Calculated properties

Compound & Space group & Case & Theory & Remark & Result & experiment \\
\hline
MoN (molybdenum mononitride) & P3m1, #156 & Si_Mo, 1 in 18 & r²SCAN & - & lattice parameter along the a axis 2.858 Å; c lattice constant 2.827 Å; avg. dopant–NN distance (6 neighbors) 2.044 Å; per-atom volume change ΔV/V0 -0.752 % & - \\
Ru6NbTa2Ti3 & P4mm, #99 & - & r²SCAN & - & lattice parameter along the a axis 4.392 Å; c lattice constant 9.372 Å & - \\
Ta2WMo5N8 & P3m1 & V substituting for Mo (site 4 of 5), 20% V & r²SCAN & - & lattice parameter along the a axis 2.844 Å; c lattice constant 22.85 Å; avg. dopant–NN distance (6 neighbors) 2.085 Å; per-atom volume change ΔV/V0 -1.751 % & - \\
CoPd3 & I4/mmm & Ni substituting for Pd (site 2 of 2), 1 in 24 & r²SCAN & - & lattice parameter along the a axis 3.828 Å; c lattice constant 7.716 Å; avg. dopant–NN distance (12 neighbors) 2.674 Å; per-atom volume change ΔV/V0 -0.483 % & - \\
CuY3SiS7 & P6_3, #173 & Sb_S (site 2 of 3), 1 in 14 & r²SCAN & - & lattice parameter along the a axis 9.911 Å; c lattice constant 5.858 Å; mean separation between the doped site and its nearest neighbour (NN) 2.489 Å; per-atom volume change ΔV/V0 3.907 % & - \\
In2AuTi & P4/mmm, #123 & Ag_In, 1 in 16 & r²SCAN & - & lattice parameter along the a axis 4.296 Å; c lattice constant 4.119 Å; avg. dopant–NN distance (12 neighbors) 2.968 Å; per-atom volume change ΔV/V0 -0.655 % & - \\
CdK2CsF5 & Immm, #71 & - & HSE & - & lattice parameter along the a axis 4.400 Å; b lattice parameter 6.500 Å; c lattice constant 12.58 Å; calculated density 3.864 g/cm3; mean distance to the closest neighbouring atom 2.424 Å; shortest interatomic contact 2.200 Å & - \\
ordered Hf0.5Ti0.5Ge0.25Si1.75 & C2, #5 & - & r²SCAN & - & lattice parameter along the a axis 8.728 Å; b lattice parameter 8.498 Å; c lattice constant 4.940 Å & - \\
LaVO4 & P21/c & Rh substituting for V, 1 in 4 & HSE & - & lattice parameter along the a axis 6.744 Å; b lattice parameter 7.297 Å; c lattice constant 8.325 Å; avg. dopant–NN distance (4 neighbors) 1.821 Å; per-atom volume change ΔV/V0 0.973 % & - \\
Cd2LaCa & Fm-3m, #225 & Sc_Ca, 25% Sc & r²SCAN & - & lattice parameter along the a axis 7.687 Å; avg. dopant–NN distance (8 neighbors) 3.196 Å; per-atom volume change ΔV/V0 -2.428 % & - \\
RhTi2 & I4/mmm, #139 & Lu_Ti, 1 in 18 & r²SCAN & - & lattice parameter along the a axis 3.070 Å; c lattice constant 9.874 Å; avg. dopant–NN distance (14 neighbors) 2.956 Å; per-atom volume change ΔV/V0 2.040 % & - \\
chalcopyrite Ga0.5Al0.5As & I-42d, #122 & - & HSE & - & lattice parameter along the a axis 5.682 Å; c lattice constant 11.37 Å; calculated density 4.460 g/cm3; mean distance to the closest neighbouring atom 2.460 Å; shortest interatomic contact 2.459 Å & - \\
ZnCd2BeS4 & R3m, #160 & - & HSE & - & lattice parameter along the a axis 3.879 Å; c lattice constant 38.94 Å; calculated density 4.196 g/cm3; mean distance to the closest neighbouring atom 2.328 Å; shortest interatomic contact 2.059 Å & - \\
In3PAs2 & P21 & Sn substituting for In (site 2 of 3), 1 in 12 & r²SCAN & - & lattice parameter along the a axis 4.306 Å; b lattice parameter 6.992 Å; c lattice constant 11.29 Å; avg. dopant–NN distance (4 neighbors) 2.654 Å; per-atom volume change ΔV/V0 1.076 % & - \\
Sn4Ni & P4/nbm, #125 & - & GGA-PBEsol & - & lattice parameter along the a axis 6.256 Å; c lattice constant 5.684 Å; calculated density 7.966 g/cm3; mean distance to the closest neighbouring atom 2.703 Å; shortest interatomic contact 2.703 Å & - \\
Pd2Si (palladium silicide) & P4/nmm, #129 & Ge_Si, 1 in 8 & r²SCAN & - & lattice parameter along the a axis 3.765 Å; c lattice constant 6.244 Å; avg. dopant–NN distance (9 neighbors) 2.631 Å; per-atom volume change ΔV/V0 0.757 % & - \\
tetragonal copper cadmium germanium selenide & - & Au_Cd, 1 in 5 & r²SCAN & - & lattice parameter along the a axis 5.766 Å; c lattice constant 11.04 Å; avg. dopant–NN distance (4 neighbors) 2.591 Å; per-atom volume change ΔV/V0 -0.656 % & - \\
CaMg2AsSb & P3m1 & - & r²SCAN & - & lattice parameter along the a axis 4.506 Å; c lattice constant 7.349 Å & - \\
SbSe2 & C2/m, #12 & Pb_Sb, 1 in 12 & r²SCAN+D3(BJ) & - & lattice parameter along the a axis 11.28 Å; b lattice parameter 4.022 Å; c lattice constant 7.929 Å; avg. dopant–NN distance (5 neighbors) 3.007 Å; per-atom volume change ΔV/V0 0.048 % & - \\
beta-molybdenum diboride & - & - & r²SCAN & - & lattice parameter along the a axis 3.012 Å; c lattice constant 20.88 Å & a = 3.01 Å (synchrotron XRD at 0.3 GPa) \\
GaAuTi4C2 & P-6m2, #187 & Ge_Ga, 1 in 4 & r²SCAN & - & lattice parameter along the a axis 3.066 Å; c lattice constant 13.44 Å; avg. dopant–NN distance (12 neighbors) 2.928 Å; per-atom volume change ΔV/V0 -0.319 % & - \\
PdNiGa & P4/nmm & - & r²SCAN & - & lattice parameter along the a axis 3.533 Å; c lattice constant 6.422 Å & - \\
BaCaZn & I4mm & - & r²SCAN & - & lattice parameter along the a axis 3.927 Å; c lattice constant 14.11 Å; calculated density 3.705 g/cm3; mean distance to the closest neighbouring atom 3.285 Å; shortest interatomic contact 3.175 Å & - \\
ilmenite NiTiO3 & R-3 & P substituting for Ti, 1 in 8 & r²SCAN & not the ground state & lattice parameter along the a axis 4.990 Å; c lattice constant 13.71 Å; avg. dopant–NN distance (6 neighbors) 1.750 Å; per-atom volume change ΔV/V0 -1.475 % & - \\